First-principles data

ZnCd₃Sb₈ (space group P1) was studied in r2SCAN meta-GGA, where its mean atomic volume equals 34.7 Å³/atom. In2Ga3As3Sb2 (space group R3m) was studied in r2SCAN meta-GGA, where its mean atomic volume equals 27.5 Å³/atom. SnGe (space group F4̄3m) ((001) in-plane biaxial strain of +3%) was studied in TM (remark: doubtful: the differences between the cells may be largely numerical noise or rounding), where its mean atomic volume equals 28.9 Å³/atom. Within r2SCAN meta-GGA, PbSi₃O₈ (space group P2/m) is found to have a mean atomic volume of 9.2 Å³/atom. Within r2SCAN meta-GGA, Nb₃MoRu₂ (space group Cmmm) ((001) in-plane biaxial strain of +0.75%) is found to have a mean atomic volume of 16.2 Å³/atom. Within HISS+SOC, TaPt2Cu (space group Pmmm) is found to have a mean atomic volume of 14.7 Å³/atom. SrIr2In2 (space group I4/mmm) was studied in DFT-LDA, where its mean atomic volume equals 21.6 Å³/atom. Within MACE-MPA-0 (machine-learned potential), MoPdGe (space group P6̄2m) (remark: doubtful: it relaxed to a cell whose proportions differ from the given one's by over 8%) is found to have a mean atomic volume of 14.9 Å³/atom. TeO₂ (space group C2/c) was studied in rev-vdW-DF2, where its mean atomic volume equals 16.2 Å³/atom. Measurements on TeO2 (P41212) find a volume of 14.70 Å³/atom (diffraction). Within HISS, TaV₃Zn₂C₂ (space group P3m1) is found to have a mean atomic volume of 12.3 Å³/atom. Within BLYP, Ba₂Au₃Ge (space group Pmm2) is found to have a mean atomic volume of 30.2 Å³/atom. Within DFT (PBEsol), Zn2Si (space group Fm-3m) is found to have a mean atomic volume of 16.4 Å³/atom. TaW4Ru (space group P-3m1) was studied in rMS-RPBEl, where its mean atomic volume equals 15.8 Å³/atom. Cd₂Ni₃Si (space group R3̄m) was studied in HISS, where its mean atomic volume equals 13.5 Å³/atom. Within HSE06 hybrid DFT, La₂YSn (space group P4/mmm) is found to have a mean atomic volume of 30.9 Å³/atom. Within r2SCAN meta-GGA, SrCu₂O₂ (space group I4₁/amd) (uniaxial strain ∥ [110]: +1.6%) is found to have a mean atomic volume of 14.7 Å³/atom. Within PET-OMat-S (machine-learned potential), InGa₂AlN₂As₂ (space group Pm) (at 6 gigapascals) is found to have a mean atomic volume of 16.9 Å³/atom. MoSi (space group Cmcm) was studied in mBEEF, where its mean atomic volume equals 13.8 Å³/atom. TiSi₃C₄ (space group P4̄m2) (at 8 gigapascals) was studied in GFN1-xTB (tight binding), where its mean atomic volume equals 10.9 Å³/atom. Within DFT-LDA, Ta₂WCu (space group Fm3̄m) is found to have a mean atomic volume of 15.5 Å³/atom. Within HSE06 hybrid DFT, GaB₂ (space group P6/mmm) is found to have a mean atomic volume of 9.3 Å³/atom. LiSeAsS (space group Pm) was studied in HSE06 hybrid DFT, where its mean atomic volume equals 20.7 Å³/atom. Within PET-OMAD-S (machine-learned potential), Pb₂GeSn (space group P3m1) is found to have a mean atomic volume of 34.9 Å³/atom. CaAgSb (space group P6₃mc) was studied in DFT (PBEsol), where its mean atomic volume equals 24.0 Å³/atom. Experimentally, CaAgSb (Pnma) has a volume of 24.75 Å³/atom (diffraction).